Simulation summary

r²SCAN gives a zinc-blende gallium antimonide(110) slab (space group F4̄3m) (13.2 Å film) an electron affinity of 4.09 eV. As measured, the (110) surface of GaSb (F-43m) has an electron affinity of 4.06 eV (single crystal, (110) face, photoelectric threshold minus gap).

GGA-PBEsol predicts that a (110) surface slab of manganese(II) oxide (about 9 Å thick, with Cd for the outermost Mn) has a density of states within about 0.2 eV of the Fermi level of 0.559 states/eV per atom, a spin polarisation near the Fermi level of 69.30 % and a largest spin moment on one atom of 3.929 μB.

GGA-PBE gives the (010) surface of VTaO4 (space group Cmmm) (13.5 Å film) a theoretical band gap of 0.00 eV.

rev-vdW-DF2 gives a (001) film of MoSi2 (about 8 Å thick, with Ge for the outermost Si) a density of states within about 0.2 eV of the Fermi level of 0.582 states/eV per atom.

GGA-PBEsol predicts that N at the O position in rutile germanium dioxide (1 in 16) has a net spin moment of the cell of 0.999 μB and a largest spin moment on one atom of 0.555 μB.

GGA-PBEsol gives Y at the Ca position (site 1 of 3) in CaZnO₂ (space group P3m1) (1 in 12) (remark: doubtful: the moment doesn't fit the electron count, so bands are partly filled on this k-mesh) a net spin moment of the cell of 0.554 μB and a largest spin moment on one atom of 0.015 μB.

r²SCAN predicts that the neutral Al vacancy in cubic Laves phase yttrium dialuminide (48-atom cell) (remark: doubtful: the average over energy may be far from the value at the Fermi level itself, and can even change the other way) has a density of states within about 0.4 eV of the Fermi level of 0.504 states/eV per atom.

SCAN gives a SnGe₄STe₄(112̄0) slab (space group R3m) (8.4 Å film) an electron affinity of 4.10 eV.

SevenNet-0+D3(BJ) (machine-learned potential) predicts that a half-Heusler ScNiSb(110) slab (10.7 Å film) has a surface energy of 1.54 J/m².

LDA gives the neutral Y vacancy in YPtCu₄ (space group F4̄3m) (24-atom cell) a mean outward shift of the defect site's first shell of neighbours of -0.046 Å and a largest shift of a host atom of 0.074 Å.

GGA-PBE gives the neutral Ca vacancy in Ca₃PCl₃ perovskite (28-atom cell) (remark: doubtful: the moment doesn't fit the electron count, so bands are partly filled on this k-mesh) a net spin moment of the cell of 1.145 μB and a largest spin moment on one atom of 0.190 μB.

GGA-PBE gives a cupric oxide(101) slab (space group P4₂/mmc) (7.7 Å film) a work function of 5.42 eV. Experiment gives CuO (tenorite, C2/c) a work function of 5.3 eV.

PBE0@PBE gives a monoclinic hafnium oxide(010) slab (7.8 Å film) a theoretical band gap of 4.13 eV. As measured, bulk HfO2 (monoclinic, P21/c) has a band gap of 5.8 eV.

PET-OMat-S (machine-learned potential) gives a 2D sheet of orthorhombic silicon phosphide (1 layer) (remark: doubtful: it includes the strain energy of another functional's geometry) a formation energy of -0.17 eV per atom.

GGA-PBEsol gives a FeCu₄Al₅(101) slab (space group P4/mmm) (8.6 Å film) (remark: doubtful) a density of states within about 0.2 eV of the Fermi level of 0.434 states/eV per atom.

PET-OMAD-S (machine-learned potential) predicts that TiPtSi₂ (space group Pmn2₁) (remark: without LO-TO splitting) has a highest zone-center phonon frequency of 383 cm⁻¹.

optB88-vdW predicts that a neutral N vacancy (site 2 of 8) in GeSi5N8 (space group Pm) (28-atom cell, from the pure elements) (remark: doubtful: it includes the strain energy of another functional's geometry) has a formation energy of 5.35 eV.

r²SCAN gives the neutral Cr vacancy in TiCrC₂ (space group R3̄m) (28-atom cell) a density of states within about 0.4 eV of the Fermi level of 0.467 states/eV per atom.

r²SCAN predicts that the (010) surface of MoPAs (space group Cmc21) (17.3 Å film) (remark: doubtful: it includes the strain energy of another functional's geometry) has a surface energy of 1.07 J/m².

r²SCAN gives a neutral N interstitial in InScN2 (space group Cm) (36-atom cell, from the pure elements) a formation energy of 2.69 eV.

r²SCAN predicts that Ti₄MoN₅ (space group C2/m) has a density of states within about 0.4 eV of the Fermi level of 0.384 states/eV per atom.

MACE-MPA-0 (machine-learned potential) gives CeRuPO (space group P4/nmm) a formation energy of -2.12 eV per atom.

PBE+D3(BJ) predicts that a wurtzite indium arsenide(101̄0) slab (7.4 Å film) has a theoretical smallest direct gap of 0.833 eV. Measurements on InAs (wurtzite, P63mc) find a band gap of 0.48 eV (nanostructure, 10 K, polarized photocurrent spectroscopy).

GGA-PBEsol predicts that a neutral Zr vacancy (4-fold site) in HfZr2TiO8 (space group I-4) (24-atom cell, from the pure elements) has a formation energy of 15.05 eV.

r²SCAN predicts that a Ga₅AlN₆(101̄0) slab (space group P31m) (4.8 Å film) has an ionization potential of 5.77 eV.

EAM (force field) gives MgAg3 (space group I4/mmm) a volume of 18.2 Å³ per atom. Experiment gives MgAg3 (Pm-3m) a volume of 17.34 Å³/atom (diffraction).

LDA gives Se substituting for N (site 6 of 6) in In2GaAl3N6 (space group P3m1) (4.17% Se) a lattice constant a of 3.041 Å, a lattice constant c of 15.17 Å, a mean distance from the doped site to its 6 nearest neighbours of 2.404 Å and a change in volume per atom of 4.557 %.

GGA-PBE gives HfZrN2 (space group C2/m) a volume of 11.9 Å³ per atom.

GGA-PBEsol gives a rock-salt lanthanum arsenide(001) slab (space group Fm3̄m) (12.2 Å film) a work function of 3.72 eV.

PET-OMat-S (machine-learned potential) predicts that InGaBP₃ (space group P3m1) (remark: without LO-TO splitting) has a highest zone-center phonon frequency of 710 cm⁻¹.

HSE06@PBE gives a 2D sheet of As₂Sb₂SeS₅ (remark: doubtful) an electron affinity of 4.50 eV.

GGA-PBEsol gives an AlB2-type zirconium diboride(112̄0) slab (space group P6/mmm) (7.9 Å film) a surface energy of 3.80 J/m².